Within r2SCAN0+D4, NaNdS2 (R-3m) (+1% biaxial strain in the (0001) plane, other dimensions held) is found to have a net moment of 0.75 μB/atom. Au2Ge (Fd-3m) was studied in DFT (PBE), where its volume equals 20.1 Å³/atom. CsCl-type AgY was studied in rSCAN, where its volume equals 23.8 Å³/atom. Experiment gives it a volume of 23.52 Å³/atom (diffraction). Within rSCAN, antiperovskite Sc$_3$AlC is found to have a calculated band gap of 0.00 eV. rhombohedral NaSn$_2$As$_2$ (R-3m) was studied in r2SCAN+rVV10, where its density of states within about 0.2 eV of the Fermi level equals 0.288 states/eV per atom. Mg4SSeTe2 (Amm2) was studied in DFT (r2SCAN), where its calculated band gap equals 2.40 eV. Within DFT-LDA, orthorhombic lithium metaplumbate (Li$_2$PbO$_3$) (Cmc2$_1$) is found to have a mean electron mass of 0.44 m_e. hexagonal Fe$_6$GaAs (P-6m2) (alternating spin-up and spin-down (0001) planes) was studied in SCAN (remark: doubtful: it includes the strain energy of another functional's geometry), where its energy relative to the ferromagnetic start equals 189.5 meV per Fe atom. orthorhombic Cd$_3$Zn$_5$O$_8$ (Amm2) was studied in HSE06@PBE, where its calculated smallest direct gap equals 1.711 eV. orthorhombic HfTiFe$_2$H$_2$ (Amm2) (ε$_{biax}$ = +1.6% in the (001) plane) was studied in DFT (PBEsol), where its calculated band gap equals 0.00 eV. monoclinic MnGaSe$_2$Br (P2/m) was studied in DFT (PBE) (remark: not the ground state), where its net moment equals 0.96 μB/atom. Within rSCAN, orthorhombic VTaGe$_4$ (Pmc2$_1$) is found to have a density of states within about 0.4 eV of the Fermi level of 0.538 states/eV per atom. Within DFT-LDA, trigonal CoCu$_2$Ni (P3m1) is found to have a volume of 10.4 Å³/atom. Within SevenNet-l3i5 (machine-learned potential), orthorhombic SrHg$_2$Si$_2$ (Imm2) (ε$_{biax}$ = +1.2% in the (001) plane) is found to have a volume of 23.6 Å³/atom. Within MACE-MPA-0 (machine-learned potential), monoclinic ScCu$_2$AlO$_4$ (C2/m) is found to have a volume of 11.7 Å³/atom. Within DFT (r2SCAN), orthorhombic Ta$_3$VO$_{10}$ (Amm2) (ε$_{biax}$ = -1.6% in the (001) plane) (remark: doubtful) is found to have a mean electron mass of 1.70 m_e.